Computed values

Formula; Symmetry; System; experimental value; Theory; Remark; Result
Ag2TaNbO6; R3; -1.5% biaxial strain in the (0001) plane; -; PBEsol; -; "a 5.397 Å; length of lattice vector c 14.07 Å; mass density 8.223 g/cm³; avg. NN distance rNN 2.006 Å; minimum first-shell coordination distance d_min of Ag 2.307 Å; longest Ag bond length in the first coordination shell 2.312 Å"
Sm11Ni4In9; Cmmm; -; a = 14.6 Å (polycrystal, powder X-ray diffraction, on the paper's own axes); PBE; -; "a 14.72 Å; b 22.05 Å; length of lattice vector c 3.716 Å"
NbMo3Se8 (niobium molybdenum selenide); Pmm2, No. 25; -2.25% biaxial strain in the (001) plane; -; r2SCAN+D3(BJ); -; "a 3.269 Å; b 12.57 Å; length of lattice vector c 5.839 Å; mass density 7.008 g/cm³; avg. NN distance rNN 2.525 Å; minimum first-shell coordination distance d_min of Mo 2.518 Å"
orthorhombic MgSiN2; Pna21; -; a = 5.282, b = 6.459, c = 4.986 Å (293 K, powder XRD, on the paper's own axes), density 3.12 g/cm³ (X-ray density, X-ray powder diffraction); PBEsol; -; "a 5.277 Å; b 6.470 Å; length of lattice vector c 4.994 Å; mass density 3.132 g/cm³; avg. NN distance rNN 1.827 Å"
MnZnS2 (manganese zinc sulfide); Cm, No. 8; -; -; PBEsol; -; "a 6.488 Å; b 3.812 Å; length of lattice vector c 6.670 Å; mass density 3.922 g/cm³; avg. NN distance rNN 2.306 Å; lattice parameter β (conventional cell) 108.8 degrees"
ordered Hf0.5Zr0.5O2; Cmmm, No. 65; +1% biaxial strain in the (001) plane; -; PBE; -; "a 6.965 Å; b 6.980 Å; length of lattice vector c 3.225 Å; mass density 7.067 g/cm³; avg. NN distance rNN 2.108 Å; minimum first-shell coordination distance d_min of Hf 2.101 Å"
FeCoB2; Pmn21; -; -; PBEsol; -; "a 2.987 Å; b 5.242 Å; length of lattice vector c 3.932 Å; mass density 7.357 g/cm³; avg. NN distance rNN 1.954 Å"
CrBr2; C2/m; at 1.5 GPa; "CrBr2 (monoclinic ribbon-chain layered, distorted CdI2-type, C2/m): a = 7.099 Å (single crystal, 100 K, single-crystal XRD, on the paper's own axes); CrBr2 (monoclinic, C2/m) at ambient pressure: density 4.36 g/cm³"; rVV10; not the ground state; "a 7.069 Å; b 3.646 Å; length of lattice vector c 5.952 Å; mass density 4.601 g/cm³; avg. NN distance rNN 2.548 Å; minimum first-shell coordination distance d_min of Br 2.548 Å"
ordered W0.8Mo0.2C; Cm, No. 8; at 10 GPa; -; r²SCAN; -; "a 7.539 Å; b 2.891 Å; length of lattice vector c 9.824 Å; mass density 14.52 g/cm³; avg. NN distance rNN 2.181 Å; minimum first-shell coordination distance d_min of C 2.177 Å"
GaAlO3 (gallium aluminum oxide); R3m, No. 160; +1.6% biaxial strain in the (11-20) plane; -; PBEsol; -; "a 3.104 Å; length of lattice vector c 17.82 Å; mass density 4.920 g/cm³; avg. NN distance rNN 1.900 Å; minimum first-shell coordination distance d_min of O 1.777 Å; longest O bond length in the first coordination shell 2.081 Å"
KNiPS4; P42/mnm, No. 136; +2% biaxial strain in the (001) plane; -; r²SCAN; -; "a 8.446 Å; length of lattice vector c 10.67 Å; mass density 2.243 g/cm³; avg. NN distance rNN 2.254 Å; minimum first-shell coordination distance d_min of P 2.041 Å; longest P bond length in the first coordination shell 2.047 Å"
BiSb3Se2Te4; Cm; +1.5% uniaxial strain along [010]; -; PBE+D3(BJ); -; "a 19.63 Å; b 4.282 Å; length of lattice vector c 7.278 Å; mass density 6.809 g/cm³; avg. NN distance rNN 2.959 Å; minimum first-shell coordination distance d_min of Sb 2.797 Å"
HfZr2GeO8; I-4, No. 82; +1% biaxial strain in the (001) plane; -; PBEsol; -; "a 5.042 Å; length of lattice vector c 10.34 Å; mass density 7.093 g/cm³; avg. NN distance rNN 1.952 Å; minimum first-shell coordination distance d_min of Zr 2.051 Å; longest Zr bond length in the first coordination shell 2.245 Å"
VSn2S6 (vanadium tin sulfide); P-3m1, No. 164; -; -; PBE+D3(BJ); -; "a 3.550 Å; length of lattice vector c 17.01 Å; mass density 4.301 g/cm³; avg. NN distance rNN 2.509 Å; minimum first-shell coordination distance d_min of S 2.425 Å; longest S bond length in the first coordination shell 2.552 Å"
EuIrIn intermetallic; Pnma, No. 62; -; -; PBE+U; -; "a 7.566 Å; b 4.415 Å; length of lattice vector c 8.496 Å"
KLaTi2O6 (potassium lanthanum titanium oxide); I-42m, No. 121; +1% uniaxial strain along [001]; -; PBEsol; -; "a 5.450 Å; length of lattice vector c 7.930 Å; mass density 5.213 g/cm³; avg. NN distance rNN 2.082 Å; minimum first-shell coordination distance d_min of O 1.952 Å; longest O bond length in the first coordination shell 1.982 Å"